{"compound": "tetragonal Cu3MoAs2", "space_group": "P-4m2", "method": "r²SCAN+rVV10", "volume [Å³ per atom]": 14.5}
{"compound": "cadmoselite (cadmium selenide)", "system": "+0.8% (11-20) biaxial strain", "method": "Stillinger-Weber (force field)", "volume [Å³ per atom]": 28.0, "expt.": "unstrained CdSe (P63mc): volume = 28.05 Å³/atom (diffraction)"}
{"compound": "trigonal HgZn2SSe2", "space_group": "P3m1", "method": "PET-MAD-S 1.6 (machine-learned potential)", "volume [Å³ per atom]": 23.8}
{"compound": "trigonal Sc2GaAl3P6", "space_group": "P31m", "method": "PET-OMat-S+D3(BJ) (machine-learned potential)", "volume [Å³ per atom]": 21.9}